We ran RPBE on MoIr in R-3m and found that its enthalpy of formation is -0.12 eV per atom.
When CoNiGeSi in P21 is calculated with LDA (remark: doubtful: it includes the strain energy of another functional's geometry), the enthalpy of formation is -0.32 eV per atom.
When Fe2Co in Fmmm is calculated with PET-OMat-S (machine-learned potential), the enthalpy of formation is -0.01 eV per atom.
We ran r2SCAN on InCuO in P4322 and found that its enthalpy of formation is -0.53 eV per atom.
We ran PET-MAD-S 1.6 (machine-learned potential) on TlNbSi2 in P63mc and found that its enthalpy of formation is 0.31 eV per atom.
We ran PBE on Zn5Se2Te3 in I-4m2 and found that its enthalpy of formation is -0.54 eV per atom.
We ran SevenNet-l3i5 (machine-learned potential) on HfZr3Se8 in Cmmm (remark: doubtful: it relaxed to a cell whose proportions differ from the given one's by over 8%) and found that its enthalpy of formation is -1.08 eV per atom.
We ran PBE on Sr2RuFeO6 in P4/mmm (remark: doubtful: it includes the strain energy of another functional's geometry) and found that its enthalpy of formation is -1.89 eV per atom.
We ran PET-OMAD-S (machine-learned potential) on Ca2GaGe in Amm2 and found that its enthalpy of formation is -0.63 eV per atom.
When GeTe (R3m) is measured, the formation enthalpy is -7.8 kcal/mol (298 K). When GeTe in P63/mmc is calculated with r2SCAN, the enthalpy of formation is 0.06 eV per atom.
When Tl2Ga2Se3Te in P3m1 is calculated with PBEsol+D3(BJ) (remark: doubtful: it includes the strain energy of another functional's geometry), the enthalpy of formation is -0.22 eV per atom.
In experiments on SrHfO3 (Pnma), the formation enthalpy is -1784 kJ/mol (298 K, Kubaschewski's thermochemical tables). We ran WC on tetragonal SrHfO3 in I4/mcm and found that its enthalpy of formation is -3.58 eV per atom.